DFT results

LaFe2TiO6 (P3m1) by r2SCAN+rVV10 => calculated band gap 0.0 eV
ordered Hf0.5Ti0.5O2 (No. 47), under biaxial strain of +1% in the (001) plane by PBEsol => energy relative to the unstrained cell 3.875 meV/atom, mean in-plane stress, positive in tension 5.608 GPa
ZnP2O6 (Cc), +1% biaxial strain in the (001) plane by PET-OMAD-S+D3(BJ) (machine-learned potential) => energy relative to the unstrained cell 0.673 meV/atom, mean in-plane stress, positive in tension 0.850 GPa
InScF6 (P-3m1) by PBE => density 4.395 g/cm³, mean distance to the nearest neighbour 2.146 Å, lattice constant a 3.802 Å, lattice constant c 8.264 Å, mean distance from the In site to its 8 nearest neighbours 2.219 Å
GeSi2 (No. 12), under biaxial strain of -1.5% in the (001) plane by SevenNet-0 (machine-learned potential) => volume 21 Å³/atom
SrBiTe2F, 2D form by HSE06@PBE => calculated band gap 0.9 eV
Hf4Ni7Ge6 (No. 229), uniaxial [001] strain of -0.8% by MACE-MPA-0 (machine-learned potential) => volume 14 Å³/atom
ordered ZnIn0.5Al1.5O4 (No. 8), ε = +2% along [100], all other strain components zero by PBEsol+D3(BJ) => electron effective mass 0.28 m_e
rock-salt ZrN (Fm-3m), +0.75% uniaxial strain along [001] by r²SCAN => density of states within about 0.2 eV of the Fermi level 0.320 states/eV per atom, mean Fermi velocity 10.53 10⁵ m/s
In3Ga2AlN6 (No. 156), ε = +1% along [0001], all other strain components zero by revPBE+D3(BJ) => calculated band gap 0.2 eV
BeHg3Zn2S6 (No. 8) by r²SCAN => formation energy -0.5 eV/atom
NiAs-type PtSb (P63/mmc), +2% biaxial strain in the (11-20) plane by PET-OMAD-S (machine-learned potential) => lowest optical phonon at the zone centre (negative if imaginary) 47.39 cm⁻¹
HgPbF6 (P4/mmm) by r2SCAN+D3(BJ) => volume 21 Å³/atom
silicon carbide (SiC) (No. 8) by SevenNet-0 (machine-learned potential) => formation energy 0.2 eV/atom [expt.: SiC (phase not stated): formation enthalpy = -65.3 kJ/mol (298 K, marked uncertain)]
MoReTe4 (No. 187), P = 3 GPa by LDA => density of states within about 0.2 eV of the Fermi level 0.629 states/eV per atom
Ga5AlAs6 (No. 21) by PET-OMat-S (machine-learned potential) => lowest optical phonon at the zone centre (negative if imaginary) 70.60 cm⁻¹
ordered CdSe0.5Te0.5 (No. 160) by PBEsol => calculated smallest direct gap 0.171 eV
Ru2FePb (No. 225) by r²SCAN => formation energy 0.3 eV/atom
MoAl5 (No. 182) by TPSS => density of states within about 0.4 eV of the Fermi level 0.190 states/eV per atom
Ge2Sb2Se5 (No. 8) by PBEsol => volume 25 Å³/atom
L12 NbZn3 by PBEsol => volume 15 Å³/atom [expt.: volume = 15.22 Å³/atom (diffraction)]
Ba2ZrSnO6 (No. 225) by PBEsol => volume 14 Å³/atom
Be3MnAu3Hg (No. 146) by r²SCAN => magnetic moment 0.0 μB/atom
SiGe2C (No. 115), uniaxial [100] strain of +1.5% by PBEsol => density of states within about 0.2 eV of the Fermi level 0.074 states/eV per atom, energy relative to the unstrained cell 1.864 meV/atom, uniaxial stress, positive in tension 2.508 GPa